According to HSE06, CoNiCu10 (space group C2/m) has an atomic volume of 11.9 Å³/atom.
According to r2SCAN+SOC, Au5ZrP (space group No. 123) has an atomic volume of 18.5 Å³/atom.
According to BLYP, Sr2BaS3 (space group No. 71) has an atomic volume of 32.7 Å³/atom.
According to AM05, zincblende MgS has an atomic volume of 22.7 Å³/atom. In the lab, MgS (Fm-3m) shows a volume of 17.61 Å³/atom (diffraction).
At the r2SCAN level, CuCoSr2 (space group No. 160) (remark: doubtful: the cell isn't fully relaxed) shows an atomic volume of 30.7 Å³/atom.
According to PBEsol, AlInCu2Se3S (space group No. 1) has an atomic volume of 21.8 Å³/atom.
At the TM level, CdCN2 (space group I-4m2) shows an atomic volume of 16.8 Å³/atom. In the lab, CdCN2 (R-3m) shows a volume of 13.10 Å³/atom (diffraction).
According to vdW-DF3-opt1, rhombohedral graphite (C) (at a pressure of 4 GPa) has an atomic volume of 8.0 Å³/atom. In experiments on C (R-3m) at ambient pressure, the volume is 8.74 Å³/atom (diffraction).
At the r2SCAN+rVV10 level, CaTe (space group P63/mmc) (at 1.5 GPa, started as NiAs type) shows an atomic volume of 31.4 Å³/atom. Measurements on CaTe (Fm-3m) at ambient pressure find a volume of 31.93 Å³/atom (diffraction).
According to rVV10, InSe (space group No. 12) (remark: doubtful: it relaxed to a cell whose proportions differ from the given one's by over 8%) has an atomic volume of 28.0 Å³/atom.
At the r2SCAN+SOC level, V2ZrScP2 (space group No. 107) shows an atomic volume of 15.3 Å³/atom.
According to r2SCAN, Mg2Ge4Te2SSe3 (space group No. 8) has an atomic volume of 24.0 Å³/atom.
At the HSE06 level, NiPd2RuGe2 (space group No. 115) shows an atomic volume of 14.3 Å³/atom.
At the PET-OMAD-S (machine-learned potential) level, Ga3As3Te4Se2 (space group No. 2) shows an atomic volume of 23.8 Å³/atom.
At the HSE06 level, Mo3Nb2Al (space group No. 65) shows an atomic volume of 16.0 Å³/atom.
According to PBEsol, hexagonal Mn3Ge (space group P63/mmc) (-2.4% biaxial strain in the (11-20) plane) has an atomic volume of 11.2 Å³/atom.
At the PBEsol level, BAl2N3 (space group No. 9) shows an atomic volume of 8.8 Å³/atom.
According to PBEsol, Hg3K3Rb3Te2Se (space group No. 44) (at a pressure of 3 GPa) has an atomic volume of 30.4 Å³/atom.
According to r2SCAN, In2AlP2Sb (space group P3m1) has an atomic volume of 26.8 Å³/atom.
At the r2SCAN+rVV10 level, TaLaCa2O6 (space group No. 148) shows an atomic volume of 14.3 Å³/atom.
At the SevenNet-0 (machine-learned potential) level, Cd2Mg2SSe3 (space group P3m1) shows an atomic volume of 27.6 Å³/atom.
According to optB88-vdW, Pt2SnTiSe8 (space group No. 10) has an atomic volume of 23.6 Å³/atom.
At the PET-OMat-S (machine-learned potential) level, Ga2CuCaSi (space group No. 44) shows an atomic volume of 18.1 Å³/atom.
At the r2SCAN level, SnFeRuZr (space group No. 216) shows an atomic volume of 15.9 Å³/atom.